Simulation summary

Calculations on Ga4AlPSb4 [Cm, no. 8] with DFT-PBE yield an average volume per atom of 28.0 Å3/atom.

Calculations on PtNiSi2 [Pmn21, no. 31] (+1.5% uniaxial strain along [010]) with PET-OMAD-S (machine-learned potential) yield an average volume per atom of 13.5 Å3/atom.

With DFT-r2SCAN, we obtain for NaO4I [I41/a, no. 88] an average volume per atom of 13.9 Å3/atom. Experimentally, it has a volume of 14.18 Å³/atom (diffraction).

With vdW-DF-cx, we obtain for FeSi-type RuSi [P213, no. 198] (-1.5% uniaxial strain along [111]) an average volume per atom of 13.1 Å3/atom.

Calculations on calcio-olivine (Ca2SiO4) (+2% biaxial strain in the (100) plane) with DFT-PBEsol yield an average volume per atom of 13.9 Å3/atom. In experiments on unstrained Ca2SiO4 (Pnma), the volume is 13.72 Å³/atom (diffraction).

With PET-OMAD-S (machine-learned potential), we obtain for Cs2PtCl4 [P4/mmm, no. 123] an average volume per atom of 35.7 Å3/atom. Experiment gives Cs2PtCl4 (Cmcm) a volume of 37.50 Å³/atom (diffraction).

Calculations on PtSe [P42/mmc] with DFT-PBEsol yield an average volume per atom of 21.3 Å3/atom.

Calculations on Ti2MoVSi4 [Pmm2, no. 25] (+3% biaxial strain in the (010) plane) with PET-OMAD-S (machine-learned potential) yield an average volume per atom of 14.5 Å3/atom.